Computed values

Crystal	Symmetry	System	Method	Remark	Result	expt.
Ti3Te2Se	R32, rhombohedral	-	DFT (PBEsol)	-	bulk modulus B0 107 GPa	-
CrRu2	C2/m, monoclinic	biaxial ε∥ = +2.4%, (001) plane	DFT (r2SCAN)	-	density of states within about 0.2 eV of the Fermi energy 1.010 states/eV per atom; average in-plane normal stress (+ tensile, − compressive) 11.58 GPa	-
Ta5VPd2	P-4m2	-	MACE-MPA-0 (machine-learned potential)	-	C44 64.16 GPa; ν_VRH 0.338; polycrystalline longitudinal sound velocity 4.591 km s⁻¹; polycrystalline shear wave velocity 2.273 km s⁻¹; Debye temperature (elastic) 297.4 K	-
ScTa5	Cmmm, orthorhombic	pressure: 1 GPa	optB88-vdW	-	atomic volume 18.6 Å^3/atom	-
BaCa3Mg4P4H4	I4mm	-	DFT (PBEsol)	-	computed E_gap 0.90 eV	-
Mg2Pd	Fm-3m	-	DFT-LDA	-	density of states within about 0.2 eV of the Fermi energy 0.321 states/eV per atom; average band velocity magnitude at EF 10.12 10⁵ m/s; polycrystalline shear modulus in the Voigt-Reuss-Hill approximation 21.23 GPa; Young's modulus (Voigt–Reuss–Hill average) 57.44 GPa; C11 106.6 GPa; C12 44.16 GPa	-
NbPt3	P21/m, monoclinic	biaxial ε∥ = -1.2%, (010) plane	DFT (PBEsol)	-	atomic volume 15.1 Å^3/atom	unstrained NbPt3 (P21/m): volume = 15.35 Å³/atom (diffraction)
Cd3In2Al	Cmmm, orthorhombic	-	DFT (PBEsol)	-	computed E_gap 0.00 eV	-
V2Se3SH2	Cm, monoclinic	-	HSE06+D3	-	ΔE relative to the Pm configuration -0.930 meV/atom	-
low-temperature orthorhombic La2NiO4	-	-	hybrid DFT (HSE06)	-	computed E_gap 2.18 eV	band gap = 4.0 eV (charge-transfer gap from optical and X-ray absorption spectra)
Fe2Ni5Pd5	Pmm2, orthorhombic	Pmm2 site ordering, fraction of unlike pairs = 67%	PET-OMat-S (machine-learned potential)	-	lowest q = 0 optical phonon frequency ν_opt (minus sign if imaginary) 82.09 cm^-1	-
Fe2VCSn	P4/mmm, tetragonal	-	r2SCAN+SOC	not the ground state	density of states within about 0.2 eV of the Fermi energy 0.715 states/eV per atom; maximum site-projected spin moment 2.390 μB; largest magnitude of the atomic orbital moment μL 0.059 μB	-